DFT results

| compound | symmetry | case | method | result | measured |
|---|---|---|---|---|---|
| triclinic Mg7MoO4(O2)6 | P1 | - | r2SCAN meta-GGA | computed band gap 0.65 eV | - |
| (1 0 1) orthorhombic ZrNiGe surface | Pnma | non-spin-polarized | r2SCAN meta-GGA | surface energy 1.88 J/m2 | - |
| monoclinic Bi3SbTe6 | P21/m | - | r2SCAN meta-GGA | bulk modulus 20 GPa | - |
| cubic Zr3TaO | Pm-3m | - | r2SCAN meta-GGA | magnetic moment 0.00 μB/atom | - |
| cubic CuAuSn | F-43m | - | r2SCAN meta-GGA | formation energy -0.02 eV/atom | - |
| YCuOSe | P4/nmm | - | PBE0 | computed least direct gap 3.08 eV; computed band gap with spin-orbit coupling 2.99 eV; density 6.24 g/cm³; energy above competing phases -24 meV/atom | band gap 2.58 eV (tetragonal layered LaCuOS-type, powder, diffuse reflectance), optical gap 2.58 eV (polycrystal, bulk) |
| (1 0 2) orthorhombic ScFe2SiC surface | Cmcm | - | r2SCAN meta-GGA | surface energy 1.90 J/m2 | - |
| LaP3O9 | C2221 | - | r²SCAN+rVV10 | volume 13.8 Å³/atom | volume 13.90 Å³/atom (diffraction) |